Simulation summary

Q: What does r2SCAN with independent particles and rev-vdW-DF2's gap give for YInSe2 (R-3m, #166)?
A: The high-frequency dielectric constant ε_∞ in the independent-particle approximation is 9.50 and the difference in optical absorption threshold between polarizations is 0.10 eV.

Task: estimate the PBEsol result for Rh2Be (I4/mcm, #140).
Answer: mass density 10.34 g/cm3 and Fermi-level density of states 1.66 per eV per atom

Q: What does PBEsol give for Sr2Au2GeSi (P-6m2, #187)?
A: The smallest principal value of the phonon-limited resistivity tensor at 300 K is 22.87 μΩ cm, the resistivity anisotropy ρ_max/ρ_min is 3.51, the phonon contribution to the electrical resistivity at 77 K (Ziman formula) is 5.96 μΩ cm, the temperature coefficient of the phonon-limited resistivity at 300 K is 0.35 % per K, the electron momentum relaxation time at 300 K (Drude model) is 7.2 fs and the Drude plasma frequency ω_p from PBEsol is 4.74 eV.

Task: estimate the r²SCAN result for TlNi2S3 (R-3m).
Answer: E_f -0.49 eV per atom

Task: estimate the vdW-DF3-opt2 result for Th2CSb (R-3m, #166).
Answer: total magnetic moment per atom 0.00 μB/atom

Task: estimate the r²SCAN result for Tl4MoO5 (C2, #5).
Answer: E_f -1.33 eV per atom

Task: estimate the HSE06 result for TlLuS2 (R-3m).
Answer: calculated bandgap energy 1.75 eV

Task: estimate the PBEsol result for Na2SO4·H2O (Pmn21, #31).
Answer: mean atomic volume 11.5 Å³ per atom

Q: What does Boltzmann equation in r2SCAN give for lithium tetrafluoroberyllate (R-3, #148)?
A: The coherence fraction κ_C/(κ_P + κ_C) at 300 K from r2SCAN BTE calculations is 19 %, the lattice thermal conductivity (κ_xx + κ_yy + κ_zz)/3 at 300 K in r2SCAN is 3.6 W/m-K, the ratio of largest to smallest principal lattice thermal conductivity at 300 K from the phonon Boltzmann equation at the r²SCAN level is 1.31, the minimum principal component of κ_ph(300 K) from the BTE at the r²SCAN level is 3.27 W/m-K and the average phonon linewidth-to-frequency ratio at 300 K from the Boltzmann transport equation with r2SCAN is 2.2 %.

Q: What does G₀W₀@r2SCAN give for TiSnO4 (Cmm2)?
A: The lowest direct r2SCAN+G0W0 bandgap is 3.92 eV and the difference between the direct and fundamental band gaps (G0W0 from r2SCAN) is 0.00 eV.

Task: estimate the PBEsol result for HfSiS (I4/mmm, #139).
Answer: mean atomic volume 16.2 Å³ per atom
As measured, HfSiS (P4/nmm) has a volume of 16.52 Å³/atom (diffraction).

Q: What does r2SCAN+rVV10 give for vanadia (Pnma, #62)?
A: The static dielectric constant ε_0 is 14.8.
In the lab, V2O5 (Pmmn) shows a static permittivity of 13.8.

Q: What does r²SCAN give for LiMgIn2 (I4/mmm)?
A: The fraction of incident solar radiation absorbed by a flat surface is 20 %, the −Re(ε)/Im(ε) at a wavelength of 250 nm is 2.47, the reflectance (250 nm) is 77 %, the visible light transmittance of a film 10 nm thick is 29 %, the variation of reflectance R with polarisation at 250 nm is 4 points and the ω_p,mid/ω_p,max (principal values) is 1.

Q: What does BEEF-vdW against the same mixture give for LiPt2Cu (R-3m) (compare: mixture)?
A: The formation energy from competing phases (BEEF-vdW) is 42 meV atom⁻¹.

Q: What does r2SCAN+rVV10 give for half-Heusler ZrRuSb?
A: The mass density is 8.36 g/cm3, the energy relative to competing phases is 80 meV atom⁻¹, the cohesion energy is 5.81 eV per atom and the Fermi-level density of states is 1.31 per eV per atom.

Q: What does r²SCAN give for CaZn2N2 (P-3m1, #164)?
A: The mean atomic volume is 12.2 Å³ per atom.

Task: estimate the GW (G₀W₀@r2SCAN) result for RbMgSF (P63mc, #186) (start: r²SCAN).
Answer: calculated bandgap energy 5.99 eV

Q: What does r²SCAN give for MgPdPb (F-43m, #216)?
A: The mass density is 8.43 g/cm3, the energy relative to competing phases is 77 meV atom⁻¹, the cohesion energy is 3.28 eV per atom and the Fermi-level density of states is 0.42 per eV per atom.

Q: What does HSE06 give for SrCaSn2O6 (Imm2, #44)?
A: The mean atomic volume is 12.8 Å³ per atom.

Task: estimate the r2SCAN+rVV10 result for Sr3Mg5Hg6Te2 (R-3m, #166).
Answer: mass density 7.26 g/cm3, energy relative to competing phases 21 meV atom⁻¹, cohesion energy 2.25 eV per atom and Fermi-level density of states 0.23 per eV per atom

Task: estimate the PET-MAD, anharmonic (SCPH) (on a structure that the potential relaxed and DFT didn't) result for CsF (Fm-3m) (temperature: 300).
Answer: minimum static SCPH frequency in the supercell at 300 K with a machine-learning interatomic potential 24 cm⁻¹, lowest static phonon frequency among unit-cell-doubling modes at 300 K from SCPH using a machine-learning interatomic potential 38 cm⁻¹, static ω(Γ) of the lowest optical mode, if IR-active, at T = 300 K (SCPH, MLIP) 114 cm⁻¹, degree of anharmonicity σ at 300 K from SCPH with a machine-learning potential 0.41, MLIP-based SCPH lattice vibrational free energy at 300 K -63.2 meV atom⁻¹ and lowest temperature of dynamical stability from SCPH with an MLIP 0.0 K

Task: estimate the r2SCAN+rVV10 result for SrLuCuTe3 (Cmcm, #63).
Answer: mass density 6.85 g/cm3, energy relative to competing phases -10 meV atom⁻¹ and cohesion energy 4.37 eV per atom

Task: estimate the r2SCAN, of the electrons alone result for MoSBr (F-43m, #216).
Answer: refraction index 2.746 and birefringence magnitude 0.000

Task: estimate the r²SCAN result for SrPtP (P-6m2, #187).
Answer: mass density 7.89 g/cm3, energy relative to competing phases 16 meV atom⁻¹, cohesion energy 4.87 eV per atom and Fermi-level density of states 0.39 per eV per atom